First-principles data

* PbAl2ZrO6 [P-3m1, No. 164]: rSCAN computed E_g^dir 1.472 eV
* MgHf3P4 [Pm-3m, No. 221]: DFT-HSE06 (remark: without LO-TO splitting) ω_max(Γ) 343 1/cm
* Rh3Ni2 [C2/m]: PET-OMat-S (machine-learned potential) (remark: without LO-TO splitting) ω_max(Γ) 232 1/cm
* Ti3Nb3Al2C4 [P3m1, No. 156]: DFT-PBEsol stiffness matrix element C33 329.2 GPa, stiffness matrix element C44 151.1 GPa, VRH Poisson's ratio 0.215, longitudinal sound velocity v_l (polycrystalline) 8.082 km s⁻¹, polycrystalline transverse sound velocity 4.871 km s⁻¹, Debye temperature from elastic constants 686.8 K
* monoclinic tungsten diphosphide, +1.5% uniaxial strain along [100]: DFT-r2SCAN volume per atom 15 Å³/atom; vs experimental value: unstrained WP2 (C2/m): volume 14.60 Å³/atom (diffraction)
* MgHg2Cd2S5 [Imm2, No. 44], on the lattice of MgHg2Zn2S5: DFT-r2SCAN computed E_g^dir 1.125 eV
* Mg6SO3Se2 [P1, No. 1], +2% biaxial strain in the (100) plane: DFT-PBEsol (remark: without LO-TO splitting) ω_max(Γ) 529 1/cm
* In3AlP3Sb [R3m, No. 160]: DFT-r2SCAN volume per atom 27 Å³/atom
* Sr4MgCdP2As2 [Pm, No. 6]: DFT (LDA) hole effective mass (harmonic mean over directions) 0.274 mₑ
* CaZnGa2 [Cmcm, No. 63]: DFT-HSE06 computed electronic band gap 0.0 eV
* delafossite PtCoO2: DFT-r2SCAN lattice parameter a 2.822 Å, lattice parameter c 17.80 Å, theoretical density 11.61 g/cm³, average nearest-neighbor distance 1.921 Å, minimum first-shell coordination distance d_min of Co 1.894 Å, first-shell Co bond distance (max.) 1.894 Å; vs experimental value: a = 2.82, c = 17.8 Å (delafossite)
* HfMoS3Te [P3m1, No. 156]: MS2 (remark: doubtful: it includes the strain energy of another functional's geometry) formation enthalpy -0.9 eV/atom